Computed values

| Formula | Space group | experimental value | Method | Remark | Formation energy per atom [eV/atom] |
|---|---|---|---|---|---|
| Ta<sub>2</sub>NbTe<sub>6</sub> | No. 12 | - | MACE-MPA-0 (machine-learned potential) | - | -0.45 |
| Sc<sub>4</sub>AlInN<sub>6</sub> | No. 6 | - | PET-OMat-S (machine-learned potential) | - | -1.40 |
| MnP-type IrSi | - | formation enthalpy -129 kJ/mol, or -0.667 eV per atom | GGA-PBE | doubtful: it includes the strain energy of another functional's geometry | -0.65 |
| Hg<sub>2</sub>SeTe | No. 156 | - | LDA | - | -0.14 |
| Sc<sub>3</sub>CoC<sub>4</sub> | No. 71 | - | PET-OMat-S (machine-learned potential) | - | -0.51 |
| La<sub>4</sub>Y<sub>2</sub>O<sub>9</sub> | No. 12 | - | SevenNet-l3i5 (machine-learned potential) | - | -3.44 |
| Al4B4N4AsP3 | P-6m2 | - | LDA | - | -0.50 |
| Si<sub>4</sub>GeC<sub>3</sub> | No. 156 | - | SevenNet-l3i5 (machine-learned potential) | doubtful: it relaxed to a cell whose proportions differ from the given one's by over 8% | -0.01 |